Simulation summary

[evGW0@r²SCAN] ordered Mg0.5Zn0.5O (R3m), under biaxial strain of +1.2% in the (10-10) plane: calculated band gap E_g = 4.0 eV; vs expt.: Mg0.5Zn0.5O (alloy, P63mc): band gap = 4.5 eV (film)
[GW (G0W0 from r²SCAN)] cadmium thioaluminate (R-3m): calculated band gap E_g = 2.9 eV; vs expt.: CdAl2S4 (I-4): band gap = 3.82 eV (single crystal, 295 K, transmittance and reflectance)
[DFT (r2SCAN)] LaSc2Ga3 (P4/mmm), under biaxial strain of -1.6% in the (001) plane: calculated band gap E_g = 0.0 eV
[hybrid DFT (HSE06)] RuGe2 (C2/m), +1% uniaxial deformation along [100] (remark: doubtful): calculated band gap E_g = 0.3 eV
[DFT (PBEsol)] B3As2Sb (P-4m2), cell parameters taken from B3P2Sb: calculated band gap E_g = 0.4 eV
[MN12-SX] tetragonal silicon disulfide, [100] axis strained by +1%, remaining dimensions unchanged: calculated band gap E_g = 4.2 eV
[SOGGA11] Ti4Ni4In2BiSb (I-4), (001) plane strained biaxially by -1.5%, remaining dimensions unchanged: calculated band gap E_g = 0.4 eV
[MS0] Mg3Cu2In (P4/mmm), under biaxial strain of -1.5% in the (001) plane: calculated band gap E_g = 0.0 eV
[PBEsol+DMFT] Co4CuAgAl4 (Pm): calculated band gap E_g = 0.0 eV
[DD-PBE0] InAl2P3 (I-4m2): calculated band gap E_g = 2.2 eV
[HSE06+D3(BJ)] Hg6Se5S (C2): calculated band gap E_g = 1.6 eV
[hybrid DFT (HSE06)] Li3ClI2 (Imm2): calculated band gap E_g = 5.2 eV
[LDA (VWN)] molybdenum diphosphide (C2/m), under biaxial strain of +3% in the (001) plane: calculated band gap E_g = 0.0 eV; vs expt.: unstrained MoP2 (orthorhombic Cmc21): band gap = 0 eV (metallic, no gap)
[hybrid DFT (HSE06)] YAgOSe (R-3m): calculated band gap E_g = 1.6 eV
[hybrid DFT (HSE06)] K4ZnBi2 (R-3m): calculated band gap E_g = 1.0 eV
[DFT (r2SCAN)] Pb4SnS4Se (R-3m), -1% biaxial strain in the (0001) plane: calculated band gap E_g = 0.3 eV